First-principles data

Crystal	Symmetry	Functional	Result	experiment
ZrGe4O10	P-1	HSE06	calculated least direct gap 3.99 eV; calculated band gap with spin-orbit coupling 3.99 eV; density 6.03 g/cm³; energy above competing phases 79 meV/atom	-
NaSrHfSbO6	F-43m	HSE06	calculated least direct gap 5.50 eV; density 6.50 g/cm³; energy above competing phases 15 meV/atom	-
Ba3Sc2O5Te	P4/mmm	HSE06	calculated least direct gap 2.73 eV	-
Mg3CdSe4	Pmn21	HSE06	calculated least direct gap 3.14 eV; calculated band gap with spin-orbit coupling 3.00 eV	-
double perovskite Ca3TeO6	-	HSE06	calculated least direct gap 5.88 eV; calculated band gap with spin-orbit coupling 5.59 eV	-
BaY2NiO5	Immm	r2SCANh	calculated least direct gap 3.34 eV; density 6.17 g/cm³; energy above competing phases 8 meV/atom	band gap 2.3 eV (photoemission and inverse photoemission)
AgGe12Si16As3	P1	HSE06	calculated least direct gap 0.64 eV; calculated band gap with spin-orbit coupling 0.41 eV	-
monoclinic RbTaO3	C2/m	HSE06	calculated least direct gap 5.28 eV; density 6.24 g/cm³; energy above competing phases -21 meV/atom	-
CuCd2BSe4	I-42m	r2SCAN+rVV10	calculated least direct gap 1.12 eV	-
Y2O2Te	I4/mmm	HSE06	calculated least direct gap 3.04 eV; calculated band gap with spin-orbit coupling 1.62 eV; density 5.87 g/cm³; energy above competing phases -102 meV/atom	-
Bi2SeS2	Pnma	HSE06	calculated least direct gap 1.63 eV	-
Ba8As5Cl	I-4	HSE06	calculated least direct gap 1.66 eV	-